First-principles data

Task: estimate the PET-OMat-S (machine-learned potential) result for CrB-type NiZr (at 15 GPa).
Answer: volume 15.3 Å³/atom
Experimentally, NiZr (Cmcm) at ambient pressure has a volume of 16.65 Å³/atom (diffraction).

Task: estimate the LDA result for SnPbCSe (space group R3m) (at 2 GPa).
Answer: calculated smallest direct gap 0.767 eV

Q: What does PBEsol give for InSn intermetallic (space group P6_3/mmc) (+1% (11-20) biaxial strain) (remark: doubtful)?
A: The mean Fermi velocity is 10.96 10⁵ m/s.

Task: estimate the LDA result for YMg4In intermetallic (space group F-43m).
Answer: formation energy -0.01 eV/atom

Task: estimate the PBE result for the lithium manganese indium telluride LiMn2InTe4 (space group I-42m).
Answer: volume 32.1 Å³/atom

Q: What does LDA give for Al4TeSeS2 (space group P3m1)?
A: The bulk modulus is 33 GPa.

Q: What does PBE0@PBE give for the cadmium tin oxide CdSnO2 (space group P4mm) (lattice parameters set to CaSnO2 values) (remark: doubtful: the step to a band edge, which was taken from another method's bands, may not hold here)?
A: The calculated band gap is 1.72 eV.

Q: What does MACE-MPA-0 (machine-learned potential) give for the copper indium tin antimonide Cu2In2SnSb (space group P-4m2)?
A: The volume is 22.9 Å³/atom.

Task: estimate the PBEsol result for a sheet of SnGeBi4Te8.
Answer: ionization energy 4.91 eV

Task: estimate the LDA result for lithium orthotitanate (space group Cmcm).
Answer: calculated band gap 4.55 eV

Task: estimate the PBE result for the zirconium chromium nitride ZrCrN2 (space group P-6m2) (lattice parameters set to ZrMoN2 values) (remark: doubtful).
Answer: density of states within about 0.2 eV of the Fermi level 0.480 states/eV per atom and mean Fermi velocity 1.574 10⁵ m/s

Task: estimate the PBEsol+D3(BJ) result for Hf4Se3S5 (space group Cm) (Cm order with 50% unlike pairs).
Answer: energy relative to the Cm order with 58% unlike pairs -0.209 meV/atom

Q: What does PBE give for matlockite-type lanthanum oxychloride (under biaxial strain of +3% in the (001) plane, other dimensions fixed)?
A: The energy relative to the unstrained cell is 17.38 meV/atom and the mean in-plane stress, positive in tension is 4.547 GPa.

Task: estimate the PBEsol result for the lead tin titanium sulfide Pb2SnTiS6 (space group Amm2).
Answer: mean electron effective mass 1.12 m_e

Q: What does PBEsol give for the magnesium iron fluoride MgFeF4 (space group Cmmm) (-1.5% [001] uniaxial strain)?
A: The volume is 11.5 Å³/atom.

Q: What does WC give for In6SbBi5 (space group Pmm2) (+2% (001) biaxial strain) (remark: doubtful)?
A: The density of states within about 0.4 eV of the Fermi level is 0.344 states/eV per atom.

Task: estimate the PBEsol result for Zn2CdS2Te (space group Imm2).
Answer: hole mass (harmonic mean over directions) 0.512 m_e

Task: estimate the r2SCAN+rVV10 result for B2 RuTa (space group Pm-3m).
Answer: calculated band gap 0.00 eV

Task: estimate the PBE result for RbK3SeTe4 (space group Imm2) (-1.5% (001) biaxial strain).
Answer: lattice constant a 10.14 Å, lattice constant b 10.21 Å, lattice constant c 14.75 Å, density 3.443 g/cm³, mean distance to the nearest neighbour 3.075 Å and shortest distance from Rb to its first shell of neighbours 3.523 Å

Q: What does LDA give for NbSi7C8 (space group P3m1)?
A: The density of states within about 0.4 eV of the Fermi level is 0.155 states/eV per atom.

Q: What does PBE+SOC give for Mo (space group Im-3m)?
A: The volume is 15.9 Å³/atom.
In experiments on it, the volume is 15.58 Å³/atom (diffraction).

Q: What does LAK give for the tantalum niobium vanadium nitride Ta2Nb2VN5 (space group C2/m) (remark: doubtful: it includes the strain energy of another functional's geometry)?
A: The formation energy is -0.90 eV/atom.

Q: What does r2SCAN give for MgSc2GeO6 (space group P21/c)?
A: The lowest optical phonon at the zone centre (negative if imaginary) is 115.8 cm⁻¹, the mean electronic relative permittivity is 4.225 and the long-wavelength refractive index (mean over directions) is 2.055.

Task: estimate the r2SCAN result for SnPTe3 (space group P2_1/c) (remark: doubtful: it includes the strain energy of another functional's geometry).
Answer: formation energy -0.03 eV/atom